First-principles data

[GGA-PBE] C14 TiCr2 (P63/mmc): isotropic shear modulus = 72.1 GPa, isotropic Young's modulus = 193 GPa, isotropic Poisson's ratio = 0.337, elastic constant C11 = 314 GPa, elastic constant C12 = 139 GPa, elastic constant C13 = 145 GPa
[GGA-PBE] manganese iodide (P-3m1, trigonal): volume = 38.6 Å³ per atom
[PBEsol, at 300 K with vibrations, on the crystal relaxed again in that] AlTa4C3 MAX phase: volume = 12.7 Å³ per atom; vs measured: volume 12.64 Å³/atom (293 K, diffraction)
[revTPSS] AgTaO3 (R3c): formation energy = -1.95 eV per atom
[RPBE] A15 triniobium aluminide: volume = 17.9 Å³ per atom
[HSEsol, Reuss's bound, as under hydrostatic pressure] monoclinic ZrO2 (P21/c): bulk modulus = 184 GPa; vs measured: bulk modulus 187 GPa (single crystal, average of single-crystal elastic constants from Brillouin scattering)
[BLYP] rock-salt vanadium nitride: lattice constant a = 4.179 Å; vs measured: a = 4.129 Å (fcc)
[optB86b-vdW] gadolinium hexaboride (Pm-3m, cubic): isotropic shear modulus = 96.3 GPa, isotropic Young's modulus = 243 GPa, isotropic Poisson's ratio = 0.262, elastic constant C11 = 465 GPa, elastic constant C12 = 23.2 GPa, elastic constant C13 = 23.2 GPa; vs measured: Young's modulus 209 GPa (polycrystal, 96.7% dense), C11 467 GPa (single crystal, 200 K, ultrasonic), C12 51 GPa (single crystal, 200 K, ultrasonic)
[r2SCANh] HgGdCsSe3 (Cmcm, orthorhombic): volume = 32.3 Å³ per atom; vs measured: volume 31.44 Å³/atom (153 K, diffraction)
[revTPSS] L12 FePd3 (Pm-3m): magnetic moment = 1.09 μB per atom; vs measured: saturation moment per atom 1.06 μB (Cu3Au type, 300 K)
[HSEsol] xenotime-type lutetium phosphate: formation energy = -3.24 eV per atom; vs measured: formation enthalpy -1956 kJ/mol (powder, 298.15 K, oxide-melt solution calorimetry)
[r2SCAN+D3] FeCaSi2O6 (C2/c, monoclinic): calculated least direct gap = 1.09 eV
[vdW-DF3-opt2] AlB2-type zirconium diboride: isotropic shear modulus = 234 GPa, isotropic Young's modulus = 532 GPa, isotropic Poisson's ratio = 0.137, elastic constant C11 = 568 GPa, elastic constant C12 = 59.3 GPa, elastic constant C13 = 128 GPa; vs measured: shear modulus 231.7 GPa (single crystal, 300 K, rectangular parallelepiped resonance), Young's modulus 524 GPa (ceramic, 298 K, extrapolated to zero porosity), Poisson's ratio 0.11 (polycrystal), C11 568 GPa (hexagonal), C12 56.9 GPa (single crystal, 300 K), C13 120.5 GPa (single crystal, 300 K)
[r2SCAN meta-GGA] Heusler AlHfPd2 (Fm-3m, cubic): cohesive energy = 5.40 eV per atom
[PET-OMATPES (a learned potential that was trained on r2SCAN), at its own relaxed structure and not DFT's] antiferroelectric potassium cyanide: formation energy = -0.39 eV per atom; vs measured: KCN (Fm-3m): formation enthalpy -26.9 kcal/mol (298 K)
[r2SCAN meta-GGA] LaB6 (Pm-3m): lattice constant a = 4.153 Å; vs measured: a = 4.153 Å (cubic, CsCl type)
[LC-ωPBE] Ta2Rb3AsS11 (Cc, monoclinic), at the r2SCAN+rVV10 geometry: calculated least direct gap = 7.79 eV; vs measured: optical gap 2.21 eV (powder, electronic absorption spectroscopy)
[HSE06+D3] praseodymium calcium oxyborate (Cm, monoclinic) (remark: of the electrons alone, at long wavelengths): refractive index = 1.71, birefringence = 0.0328
[DFT-LDA] AgGaTe2 (I-42d) (remark: without LO-TO splitting): highest zone-center phonon = 206 cm⁻¹
[revTPSS] HgBaSe2 (Pmc2_1, orthorhombic): calculated least direct gap = 1.00 eV; vs measured: band gap 1.56 eV (optical diffuse reflectance spectroscopy)
[an optimally tuned hybrid with spin-orbit coupling] claudetite (arsenic(III) oxide), at the r2SCAN+rVV10 geometry: calculated least direct gap = 6.02 eV; vs measured: band gap 4.0 eV (monoclinic)
[HSE06 hybrid DFT] L12 uranium trialuminide: formation energy = -0.47 eV per atom; vs measured: formation enthalpy -25.2 kcal/mol, or -0.273 eV/atom
[RPBE] orthorhombic zinc monoantimonide: volume = 26.2 Å³ per atom; vs measured: volume 24.41 Å³/atom (diffraction)
[r2SCAN+D3] orthorhombic perovskite barium zirconium sulfide: electronic permittivity = 8.27
[r2SCAN+rVV10] Ba5Nb4O15 (P-3m1): formation energy = -3.28 eV per atom
[RPBE] europium diselenide (I4/mcm, tetragonal): formation energy = -1.26 eV per atom
[vdW-DF3-opt2] Ca3Fe2Si3O12 (Ia-3d): lattice constant a = 12.081 Å; vs measured: a = 12.033 Å (garnet, cell edge measurement)
[B3LYP] Re2C (P6_3/mmc, hexagonal): lattice constant a = 2.872 Å, lattice constant c = 9.873 Å; vs measured: a = 2.842, c = 9.858 Å (powder XRD)
[PBE0] cesium thiocyanate (Pnma, orthorhombic) (remark: from a calculation that gave no moduli): elastic constant C11 = 17.5 GPa, elastic constant C12 = 4.6 GPa, elastic constant C13 = 11.1 GPa, elastic constant C33 = 21.0 GPa, elastic constant C44 = 0.4 GPa, elastic constant C66 = 1.9 GPa
[r2SCANh] MnFe2Si (Fm-3m, cubic): formation energy = 0.01 eV per atom
[MS2] PbHfO3 (Pbam): formation energy = -2.55 eV per atom
[r2SCAN0] chalcopyrite zinc germanium phosphide (I-42d, tetragonal): static dielectric constant = 10.6; vs measured: static permittivity 11.48 (chalcopyrite)